Computed values

Calculations on CdSn3O4 (space group Amm2) with r²SCAN+rVV10 yield a lattice parameter a of 3.866 Å, a unit cell dimension b of 7.466 Å, a lattice constant c of 9.290 Å, a theoretical density of 6.597 g cm⁻³ and a mean NN distance of 2.163 Å.

With r²SCAN, we obtain for hexagonal MoN₂ (molybdenum nitride) (space group P6₃/mmc, hexagonal) (uniaxially strained by +1.2% along [11-20]) a lattice parameter a of 2.916 Å, a lattice constant c of 7.712 Å, a theoretical density of 7.191 g cm⁻³, a mean NN distance of 1.616 Å, a d_min(N–first shell) of 1.382 Å and a distance from nitrogen to the furthest atom in its first coordination sphere of 1.382 Å.

With r²SCAN, we obtain for rhombohedral Li₂Si (lithium silicide) (space group R-3m, rhombohedral) a lattice parameter a of 4.345 Å, a lattice constant c of 18.49 Å, a theoretical density of 1.383 g cm⁻³ and a mean NN distance of 2.512 Å. As measured, Li2Si (C2/m) has a density of 1.364 g/cm³.

Calculations on hexagonal intermetallic Y₂In (space group P6₃/mmc, hexagonal) (uniaxially strained by +2.4% along [1-100]) with r²SCAN yield a lattice parameter a of 5.468 Å, a lattice constant c of 6.765 Å, a theoretical density of 5.662 g cm⁻³, a mean NN distance of 3.203 Å, a d_min(Y–first shell) of 3.114 Å and a distance from yttrium to the furthest atom in its first coordination sphere of 3.667 Å. Experimentally, unstrained Y2In (P63/mmc) has a = 5.36, c = 6.765 Å (powder).

Calculations on rhombohedral ordered Sn₀.₄Si₀.₄Ge₀.₂ (space group R3m, rhombohedral) (uniaxially strained by -0.8% along [0001]) with r²SCAN yield a lattice parameter a of 4.209 Å, a lattice constant c of 51.17 Å, a theoretical density of 4.649 g cm⁻³, a mean NN distance of 2.500 Å, a d_min(Ge–first shell) of 2.382 Å and a distance from germanium to the furthest atom in its first coordination sphere of 2.603 Å.

With r²SCAN, we obtain for monoclinic LaYBiTe (lanthanum yttrium bismuth telluride) (space group Cm, monoclinic) a lattice parameter a of 7.872 Å, a unit cell dimension b of 4.535 Å, a lattice constant c of 7.840 Å, a theoretical density of 7.106 g cm⁻³, a mean NN distance of 3.169 Å and an average distance between Te and its 6 nearest neighbours of 3.220 Å.

Calculations on monoclinic intermetallic FeRh₅ (space group P2/m, monoclinic) with r²SCAN yield a lattice parameter a of 3.798 Å, a unit cell dimension b of 3.786 Å, a lattice constant c of 5.965 Å, a theoretical density of 11.65 g cm⁻³, a mean NN distance of 2.658 Å and an average distance between Fe and its 12 nearest neighbours of 2.668 Å.

Calculations on tetragonal PtPdSi₄ (platinum palladium silicide) (space group P4/mmm, tetragonal) (at p = 10 GPa) with r²SCAN yield a lattice parameter a of 4.127 Å, a lattice constant c of 5.304 Å, a theoretical density of 7.607 g cm⁻³, a mean NN distance of 2.447 Å, a d_min(Si–first shell) of 2.444 Å and a distance from silicon to the furthest atom in its first coordination sphere of 2.918 Å.

With HSE06, we obtain for orthorhombic InGa₂AlAs₄ (indium gallium aluminum arsenide) (space group Pmm2, orthorhombic) ((100) in-plane biaxial strain of +0.8%) a lattice parameter a of 4.067 Å, a unit cell dimension b of 4.122 Å, a lattice constant c of 11.70 Å, a theoretical density of 4.917 g cm⁻³, a mean NN distance of 2.496 Å and a d_min(In–first shell) of 2.618 Å.

Calculations on orthorhombic B₅N₃PAs (space group Imm2, orthorhombic) ((100) in-plane biaxial strain of +3%) with r²SCAN yield a lattice parameter a of 2.840 Å, a unit cell dimension b of 2.963 Å, a lattice constant c of 20.84 Å, a theoretical density of 3.825 g cm⁻³, a mean NN distance of 1.746 Å and a d_min(As–first shell) of 1.963 Å.

Calculations on rutile SnO2 (space group P42/mnm) (+3.6% biaxial strain in the (110) plane) with r²SCAN yield a lattice parameter a of 4.822 Å, a lattice constant c of 3.323 Å, a theoretical density of 6.484 g cm⁻³, a mean NN distance of 2.087 Å, a d_min(O–first shell) of 2.050 Å and a distance from oxygen to the furthest atom in its first coordination sphere of 2.144 Å. Experiment gives unstrained SnO2 (cassiterite, P42/mnm) a density of 6.99 g/cm³ (gem-quality mineral). Experiment gives unstrained SnO2 (rutile, P42/mnm) a = 4.735 Å.

With HSE06, we obtain for orthorhombic CrSi₂ (chromium silicide) (space group Fddd, orthorhombic) ((001) in-plane biaxial strain of +3%) a lattice parameter a of 4.454 Å, a unit cell dimension b of 7.763 Å, a lattice constant c of 8.189 Å, a theoretical density of 5.075 g cm⁻³, a mean NN distance of 2.415 Å and a d_min(Si–first shell) of 2.415 Å. Measurements on unstrained CrSi2 (P6222) find a density of 4.9 g/cm³.

Calculations on Mg4Au2In (space group R-3m) with r²SCAN yield a lattice parameter a of 4.663 Å, a lattice constant c of 22.55 Å, a theoretical density of 7.109 g cm⁻³ and a mean NN distance of 2.758 Å.

Calculations on tetragonal intermetallic Ti₂RuZn (space group P4/mmm, tetragonal) (uniaxially strained by +1% along [001]) with r²SCAN yield a lattice parameter a of 3.078 Å, a lattice constant c of 6.280 Å, a theoretical density of 7.316 g cm⁻³, a mean NN distance of 2.668 Å, a d_min(Zn–first shell) of 2.717 Å and a distance from zinc to the furthest atom in its first coordination sphere of 2.717 Å.

Calculations on tetragonal intermetallic Zr₃Sc₃Ru₂Pd₄ (space group I4/mmm, tetragonal) with r²SCAN yield a lattice parameter a of 4.605 Å, a lattice constant c of 20.10 Å, a theoretical density of 8.075 g cm⁻³, a mean NN distance of 2.829 Å, a d_min(Sc–first shell) of 2.816 Å and a distance from scandium to the furthest atom in its first coordination sphere of 3.405 Å.

Calculations on trigonal TaMo₃Se₇Te (space group P3m1, trigonal) (at p = 1.5 GPa) with r²SCAN+D3(BJ) yield a lattice parameter a of 3.351 Å, a lattice constant c of 25.60 Å, a theoretical density of 7.666 g cm⁻³, a mean NN distance of 2.552 Å, a d_min(Se–first shell) of 2.517 Å and a distance from selenium to the furthest atom in its first coordination sphere of 2.567 Å.

Calculations on cubic intermetallic TaNi₄Cu (space group F-43m, cubic) with r²SCAN yield a lattice parameter a of 6.553 Å, a theoretical density of 11.31 g cm⁻³ and a mean NN distance of 2.443 Å.

Calculations on trigonal Al₂BP₂As (space group P3m1, trigonal) ((0001) in-plane biaxial strain of +1%) with r²SCAN yield a lattice parameter a of 3.747 Å, a lattice constant c of 9.179 Å, a theoretical density of 2.999 g cm⁻³, a mean NN distance of 2.198 Å, a d_min(B–first shell) of 1.969 Å and a distance from boron to the furthest atom in its first coordination sphere of 1.969 Å.

With r²SCAN, we obtain for LiZrSe2 (space group P-3m1) a lattice parameter a of 3.743 Å, a lattice constant c of 6.666 Å, a theoretical density of 5.257 g cm⁻³ and a mean NN distance of 2.728 Å.

With r²SCAN, we obtain for PtGe2 (space group Pnnm) a lattice parameter a of 5.768 Å, a unit cell dimension b of 6.231 Å, a lattice constant c of 2.954 Å, a theoretical density of 10.64 g cm⁻³, a mean NN distance of 2.505 Å and an average distance between Ge and its 4 nearest neighbours of 2.527 Å. In the lab, PtGe2 (Pnnm) shows a = 5.779, b = 6.197, c = 2.914 Å (diffraction, on the paper's own axes).

Calculations on tetragonal intermetallic Sc₂ZrIn (space group P4/mmm, tetragonal) ((001) in-plane biaxial strain of -2%) with r²SCAN yield a lattice parameter a of 3.276 Å, a lattice constant c of 8.533 Å, a theoretical density of 5.365 g cm⁻³, a mean NN distance of 3.127 Å, a d_min(Sc–first shell) of 3.105 Å and a distance from scandium to the furthest atom in its first coordination sphere of 3.276 Å.

With HSE06, we obtain for monoclinic Ac₂YTl₃Te₆ (actinium yttrium thallium telluride) (space group C2/m, monoclinic) ((010) in-plane biaxial strain of +2%) a lattice parameter a of 8.290 Å, a unit cell dimension b of 13.88 Å, a lattice constant c of 8.757 Å, a theoretical density of 6.674 g cm⁻³, a mean NN distance of 3.261 Å and a d_min(Te–first shell) of 3.128 Å.

With r²SCAN, we obtain for monoclinic Rb₂TeO₂F₄ (space group C2/m, monoclinic) a lattice parameter a of 10.48 Å, a unit cell dimension b of 5.958 Å, a lattice constant c of 4.873 Å, a theoretical density of 4.439 g cm⁻³, a mean NN distance of 2.129 Å and a lattice angle β of the conventional cell of 92.32 degrees.

With r²SCAN+D3(BJ), we obtain for monoclinic SiAs (space group C2/m) (at 6 GPa) a lattice parameter a of 14.76 Å, a unit cell dimension b of 3.621 Å, a lattice constant c of 9.027 Å, a theoretical density of 4.340 g cm⁻³, a mean NN distance of 2.320 Å and a d_min(As–first shell) of 2.338 Å. When SiAs (C2/m) is measured, b = 3.668, c = 9.529 Å (X-ray diffraction, on the paper's own axes). When SiAs (C2/m) at ambient pressure is measured, the density is 3.76 g/cm³.